Task: estimate the PBE+D3(BJ) result for Hg substituting for Al (Hg(Al)) (next to 1 Al and 3 S) in Al2SeS in P-6m2 (1 in 16).
Answer: calculated widest gap near the Fermi level 1.069 eV and calculated gap between filled and empty levels 0.000 eV

Task: estimate the PBE0@PBE result for InGa3Se2S2 in P3m1.
Answer: calculated widest gap near the Fermi level 2.393 eV and calculated gap between filled and empty levels 2.393 eV

Q: What does rVV10 give for MoWTe4 in P-6m2?
A: The calculated widest gap near the Fermi level is 0.728 eV and the calculated gap between filled and empty levels is 0.728 eV.

As measured, Al0.75Ga0.25N (alloy, wurtzite, P63mc) has a band gap of 5.25 eV (film, 300 K, deep-UV photoluminescence).
Task: estimate the HSE06 result for C substituting for N (C(N)) (next to 6 Al) in Al3GaN4 in Pm-3m (1 in 16).
Answer: calculated widest gap near the Fermi level 2.518 eV, calculated gap between filled and empty levels 0.000 eV and largest spin moment on one atom 0.189 μB

Task: estimate the HSE06@PBE result for a neutral Al-on-Ga antisite (site 1 of 3) in InGa3Al2N6 in Cm (36-atom cell).
Answer: calculated widest gap near the Fermi level 3.131 eV and calculated gap between filled and empty levels 3.131 eV

Task: estimate the r2SCAN0 result for a neutral interstitial H atom (H(i)) in ScAl2N3 in P-3m1 (36-atom cell) (remark: doubtful).
Answer: calculated widest gap near the Fermi level 1.770 eV and net spin moment of the cell 1 μB

Measurements on undoped GaSb (zinc blende, F-43m) find a band gap of 0.72 eV (300 K, optical absorption).
Q: What does HSE06 give for As substituting for Sb in zinc-blende GaSb in F-43m (1 in 16)?
A: The calculated widest gap near the Fermi level is 0.810 eV and the calculated gap between filled and empty levels is 0.810 eV.

Task: estimate the optB88-vdW result for a neutral Si-site vacancy (V(Si)) (site 2 of 5) in SnSi5Ge6 in Cm (36-atom cell).
Answer: calculated widest gap near the Fermi level 0.210 eV and calculated gap between filled and empty levels 0.000 eV